Formula & Space group & Case & Theory & Remark & Lattice thermal conductivity parallel to c (300 K) [W m⁻¹ K⁻¹] & measured \\
\hline
AlBN$_2$ & R3m & 15 GPa & GGA-PBEsol & doubtful & 59.93 & - \\
GaAl2BN4 & I-42m & at 9 GPa & GGA-PBEsol & doubtful: two programs disagree under PBEsol & 81.86 & - \\
ordered AlP$_{0.4}$As$_{0.4}$Sb$_{0.2}$ & R3m & - & r²SCAN & doubtful & 18.85 & - \\
ZnGaPS & R3m & - & GGA-PBEsol & doubtful & 36.46 & - \\
Mg$_3$BN$_3$ (magnesium boron nitride) & P4/mmm & uniaxial [001] strain of +1.2% & r²SCAN & doubtful & 12.30 & - \\
1T-hafnium diselenide & P$\bar{3}$m1 & - & rVV10 & doubtful & 1.788 & - \\
wurtzite gallium arsenide & - & - & r²SCAN & doubtful: two programs disagree under PBEsol & 39.64 & GaAs (F-43m): thermal conductivity 45 W/(m K) (300 K) \\
AlB$_2$N$_2$P & I$\bar{4}$m2 & - & r²SCAN & doubtful & 27.66 & - \\